{"compound": "GdScO3", "space_group": "P3m1", "method": "LAK", "mean atomic volume [Å³/atom]": 13, "lab value": "GdScO3 (Pnma): volume = 12.47 Å³/atom (diffraction)"}